formula; symmetry; system; measured; theory; remark; result
ZnPd14Nb; P4/mmm; Co on the Pd site (site 1 of 5), substitution level 1/28; -; GGA-PBEsol; -; "near-Fermi-level density of states (DOS, window half-width ≈ 0.4 eV) 1.044 states/eV per atom; degree of spin polarisation around E_F -9.20 %; net spin magnetisation per cell 2.992 Bohr magnetons; maximum site-projected spin moment 2.201 Bohr magnetons"
CuY8Se7; I4/mmm; -; -; LDA; -; near-Fermi-level density of states (DOS, window half-width ≈ 0.4 eV) 0.489 states/eV per atom
Au3GeSb; P-1; (010) facet, film 18.7 angstroms in thickness; -; HSE; -; work function Φ 4.74 eV
AlIr2Ta2Sb; Fdd2; neutral Sb interstitial, relative to the pure elements, supercell of 24 atoms; -; optB88-vdW; doubtful: it includes the strain energy of another functional's geometry; E_f 4.47 eV
RuCuCo2Al4; I4/mmm; neutral Cu-on-Ru antisite, 32-atom cell; -; vdW-DF2; -; near-Fermi-level density of states (DOS, window half-width ≈ 0.4 eV) 0.442 states/eV per atom
Sn2ZrS6; P-31m; -; -; rVV10; -; "modulus of rigidity (Hill average) 17.43 GPa; Young's modulus E in the Hill approximation 44.75 GPa; elastic stiffness constant C11 102.4 GPa; elastic stiffness constant C12 35.23 GPa; elastic stiffness constant C13 14.38 GPa"
VO; P4/nmm; (001) facet, film 13.4 angstroms in thickness; -; HSE; doubtful: it includes the strain energy of another functional's geometry; surface energy per unit area -2.50 J/m^2
A15 Nb3Si; Pm-3n; Cr on the Si site, substitution level 1/8; -; GGA-PBEsol; -; near-Fermi-level density of states (DOS, window half-width ≈ 0.4 eV) 0.949 states/eV per atom
ordered Sc0.5In0.5N; C2/c; Si on the N site (next to 3 In and 3 Sc), substitution level 1/16; -; r²SCAN+D3(BJ); doubtful; "net spin magnetisation per cell 0.313 Bohr magnetons; maximum site-projected spin moment 0.082 Bohr magnetons"
CuPt12Rh3; P4/mmm; -; -; HSE; -; formation energy from the elements -0.04 eV/atom
Ga2Ni2Sr; Cmme; -; -; r²SCAN; -; "unit cell dimension a 5.997 Å; b-axis length 6.031 Å; c lattice constant 9.731 Å"
IrMn2N; P-6m2; (11-20) facet, film 11.9 angstroms in thickness; -; HSE; doubtful: the result may owe much to the strain of another method's geometry; work function Φ 3.89 eV
ordered Cd0.6Zn0.4Te; Cm; (010) facet, film 8.9 angstroms in thickness; Cd0.6Zn0.4Te (alloy, F-43m): band gap = 1.84 eV (film, 4.5 K, exciton photoluminescence plus binding energy); HSE; -; theoretical lowest direct bandgap 2.347 eV
In3La4; R-3; (10-10) facet, film 8.4 angstroms in thickness; -; HSE; -; near-Fermi-level density of states (DOS, window half-width ≈ 0.2 eV) 0.672 states/eV per atom
h-WO3; P6/mmm; Sc on the W site, substitution level 1/6; -; r²SCAN; -; "net spin magnetisation per cell 3 Bohr magnetons; maximum site-projected spin moment 0.287 Bohr magnetons"
Al2Zn3Ag3; C2/m; -; -; r²SCAN; -; near-Fermi-level density of states (DOS, window half-width ≈ 0.4 eV) 0.234 states/eV per atom